Calculated properties

We ran r2SCAN on monoclinic Hf₆C₂ON₃ [C2/m] and found that its V/N is 12 Å^3/atom.

We ran r2SCAN on rhombohedral Mo₂WV₂ [R-3m] and found that its V/N is 15 Å^3/atom.

When tetragonal ZnAg₄Sr₅ [P4/mmm] is calculated with r2SCAN, the V/N is 30 Å^3/atom.

We ran r2SCAN on trigonal Na₃H₂Cl [P-3m1] and found that its V/N is 17 Å^3/atom.

When tetragonal InMnNaF₆ [P4₂nm] is calculated with r2SCAN+U, the V/N is 14 Å^3/atom.

We ran r2SCAN on monoclinic ThCaK₂O₄ [P2/m] and found that its V/N is 17 Å^3/atom.

When triclinic Fe₂MgBa₂B₂P₄O₁₈ [P1] is calculated with r2SCAN+U, the V/N is 12 Å^3/atom.

We ran r2SCAN on tetragonal In₅CrCa [P4/mmm] and found that its V/N is 25 Å^3/atom.

We ran r2SCAN on hexagonal AlNbTi₂B₈ [P6/mmm] and found that its V/N is 9 Å^3/atom.

When tetragonal Al₅Ni₄Ta [P4/mmm] is calculated with r2SCAN, the V/N is 13 Å^3/atom.

We ran r2SCAN on orthorhombic InCa₆Si₂ [Immm] and found that its V/N is 30 Å^3/atom.

We ran r2SCAN+rVV10 on orthorhombic TlNaCs₂As₂ [Ibam] and found that its V/N is 34 Å^3/atom.

We ran r2SCAN on tetragonal NiLa₂CaSr [P4/mmm] and found that its V/N is 37 Å^3/atom.

We ran r2SCAN on tetragonal Ga₄Hf₂Y [I4/mmm] and found that its V/N is 19 Å^3/atom.

We ran r2SCAN+rVV10 on monoclinic C₆H₉Cl₃O₃ [P2₁] and found that its V/N is 11 Å^3/atom. Experiment gives it a volume of 11.90 Å³/atom (123 K, diffraction).

When monoclinic Ga₄Ag₂La₃ [C2/m] is calculated with r2SCAN, the V/N is 24 Å^3/atom.

We ran r2SCAN+rVV10 on triclinic C₁₆H₁₉NO₂S [P-1] and found that its V/N is 9 Å^3/atom.

We ran r2SCAN on orthorhombic ordered Sr₁.₅Ca₁.₅Au₂ [Amm2] and found that its V/N is 30 Å^3/atom.

We ran r2SCAN on orthorhombic GaCo₃ [Immm] and found that its V/N is 12 Å^3/atom.

When orthorhombic AuPt₂Mg₆ [Immm] is calculated with r2SCAN, the V/N is 21 Å^3/atom.

When orthorhombic Pd₈Zr₂Si [Immm] is calculated with r2SCAN, the V/N is 16 Å^3/atom.

When orthorhombic VTi₃ [Cmcm] is calculated with r2SCAN, the V/N is 17 Å^3/atom.

We ran r2SCAN on tetragonal ordered LaMg₀.₅Zn₀.₅ [P4/mmm] and found that its V/N is 29 Å^3/atom.

We ran r2SCAN on orthorhombic ordered Ga₀.₂₅Al₀.₇₅ [Pmmm] and found that its V/N is 16 Å^3/atom.

When BaMg4Pd2 [P42/mnm] is calculated with r2SCAN, the V/N is 23 Å^3/atom.

When anti-ReO3-type sodium nitride is calculated with r2SCAN+rVV10, the V/N is 26 Å^3/atom. When it is measured, the volume is 26.37 Å³/atom (293 K, diffraction).

When monoclinic ZnK₃F₆ [P2₁/c] is calculated with r2SCAN, the V/N is 16 Å^3/atom.

We ran r2SCAN on monoclinic Ti₂AlTe₄ [C2/m] and found that its V/N is 25 Å^3/atom.

When orthorhombic RuTiZr [Cmcm] is calculated with r2SCAN, the V/N is 17 Å^3/atom.

We ran r2SCAN on orthorhombic Co₄Hf₃Sc [Pmmm] and found that its V/N is 16 Å^3/atom.

When tetragonal Ga₂AuPtY [P4/nmm] is calculated with r2SCAN, the V/N is 19 Å^3/atom.

When tetragonal UCe₂Se₄ [I-42d] is calculated with r2SCAN+rVV10, the V/N is 25 Å^3/atom.